Within DFT-HSE06, Sc3ZrN3 (I-43m) is found to have a theoretical bandgap of 0.00 eV. Bi2PbS4 (R-3m, no. 166) was studied in r2SCAN+rVV10, where its average volume per atom equals 26.1 A^3/atom. Experimentally, Bi2PbS4 (Pnma) has a volume of 24.86 Å³/atom (diffraction). Hf5Ca12GeO24 (P2/m, no. 10) was studied in DFT-r2SCAN, where its magnetization M equals 0.00 Bohr magnetons per atom. Within DFT-HSE06, YLaI4Br2 (C2, no. 5) is found to have a theoretical bandgap of 4.38 eV. Hf2Pb3O10 (P21/c, no. 14) was studied in DFT-HSE06, where its theoretical bandgap equals 1.11 eV. Zr3BN (Cmcm, no. 63) was studied in DFT-r2SCAN, where its magnetization M equals 0.00 Bohr magnetons per atom. Within DFT-r2SCAN, aluminum selenide (Cmc21, no. 36) is found to have a theoretical minimum direct energy gap of 3.03 eV. In the lab, Al2Se3 (wurtzite, P63mc) shows a band gap of 3.1 eV (298 K). Within DFT-r2SCAN, Sb4OS3Br4 (P1) is found to have a theoretical bandgap of 2.20 eV. Within DFT-r2SCAN, the (2 1 1) cubic potassium niobate surface is found to have a surface formation energy of 0.84 J/m^2. Sr3MoO6 (P1) was studied in DFT-r2SCAN, where its ρ_calc equals 5.31 g/cc, its energy above the lowest-energy combination of other phases equals -19 meV atom⁻¹ and its cohesive energy per atom equals 5.68 eV atom⁻¹. Within DFT-r2SCAN, the (01-12) Al3MoSc2 surface (R-3m, no. 166) is found to have a surface formation energy of 1.86 J/m^2. KRhGeSeS3 (R-3) was studied in DFT-HSE06, where its theoretical bandgap equals 2.14 eV. the (10-10) Sn4Ir surface (P3121, no. 152) was studied in DFT-r2SCAN, where its surface formation energy equals 0.84 J/m^2. Within DFT-r2SCAN, the (1 1 2) BeZnSi2N4 surface (I-4, no. 82) (remark: may be polar) is found to have a surface formation energy of 3.01 J/m^2. Within DFT-r2SCAN, Sn2ZnCdO6 (Pmc21, no. 26) is found to have an incompressibility of 183 GPa. Al8Cu4Th (I4/mmm, no. 139) (face: (0 0 1)) was studied in DFT-r2SCAN, where its A({001})/A_total from the Wulff construction equals 1 %. HgNa2Te (Fm-3m, no. 225) was studied in G0W0 from r2SCAN (with r2SCAN's spin-orbit coupling added), where its theoretical lowest direct G₀W₀ quasiparticle gap including SOC equals 1.54 eV and its theoretical energy of the minimum direct gap above Eg in G₀W₀ with SO coupling equals 0.00 eV. Within DFT-PBEsol, ZrSnO4 (P21212) is found to have a magnetization M of 0.00 Bohr magnetons per atom. Within r2SCAN0, Al7AgF24 (P-1, no. 2) (nonmagnetic calculation) is found to have an enthalpy of formation of -3.58 eV atom⁻¹. NiAs-type BaO (P63/mmc) (compare: structure) was studied in PBEsol against the same structure relaxed again, where its PBEsol energy above the lower-energy polymorph reported for this attempt equals 3 meV atom⁻¹. Within HSE06, as a correction to r2SCAN+rVV10, the (001) surface of Cu2CdGeTeSe3 (Cm) (remark: from the mean of two faces 0.3 eV apart) is found to have an ionization potential from the HSE06 hybrid functional of 5.12 eV and a depth of the HSE06 conduction band minimum below the vacuum level of 4.33 eV. Within DFT-HSE06, MgZn2S3 (Cmc21) is found to have an average volume per atom of 20.9 A^3/atom. Within DFT-r2SCAN, Sc7CuO12 (R3, no. 146) (remark: the magnetic order is undecided) is found to have a magnetization M of 0.10 Bohr magnetons per atom. SnRh7 (Fm-3m, no. 225) was studied in DFT-r2SCAN, where its ρ_calc equals 12.11 g/cc, its energy above the lowest-energy combination of other phases equals 8 meV atom⁻¹, its cohesive energy per atom equals 5.30 eV atom⁻¹ and its electronic density of states at the Fermi level N(EF) equals 0.91 per eV per atom.